Formula  Symmetry  Case  Method  Remark  Result  lab value
EuO  Fm-3m  -  DFT-PBEsol  -  a 4.965 Å  a = 5.144 Å (rock salt, 300 K)
CoMoSi  F-43m  substitutional Nb impurity at the Mo site, 1/8 substitution  DFT-PBEsol  -  a 5.497 Å; mean distance between the dopant and its 4 nearest neighbours 2.389 Å; lattice volume change on a per-atom basis 0.549 %  -
CdSn3O4  Amm2  -  PBE+D3(BJ)  -  a 3.965 Å; cell length b 7.501 Å; lattice constant c 9.252 Å; calculated density 6.428 g cm⁻³; average distance from each atom to its closest neighbor 2.192 Å; average layer spacing d_avg 4.626 Å  -
BiCuOSe  P4/nmm  -  DFT (r2SCAN)  -  a 3.922 Å; lattice constant c 9.023 Å; calculated density 8.795 g cm⁻³; average distance from each atom to its closest neighbor 2.417 Å; minimum atomic pair distance r_min 2.330 Å  a = 3.921, c = 8.913 Å (ZrCuSiAs-type tetragonal, powder, XRD refinement), density 8.9 g/cm³ (298 K, theoretical density from cell)
GaAlS3  Cc  -  DFT (r2SCAN)  -  a 11.26 Å; cell length b 6.465 Å; lattice constant c 7.032 Å; calculated density 2.929 g cm⁻³; average distance from each atom to its closest neighbor 2.230 Å; β angle of the conventional unit cell 121.3 degrees  -
La3Sn4  P2_1/m  -  DFT-PBE  -  a 4.573 Å; cell length b 16.05 Å; lattice constant c 6.420 Å  -
Co9S8  I4/mmm  Fe substituting for Co (7-fold site), 1 in 18  DFT-PBE  doubtful  a 6.923 Å; lattice constant c 9.791 Å; mean distance between the dopant and its 7 nearest neighbours 2.292 Å; lattice volume change on a per-atom basis -0.020 %  -
AlIn5N6  P3m1  substitutional O impurity at the N site (site 6 of 6), 1/18 substitution  DFT-PBEsol  -  a 3.467 Å; lattice constant c 16.98 Å; mean distance between the dopant and its 4 nearest neighbours 2.208 Å; lattice volume change on a per-atom basis 0.579 %  -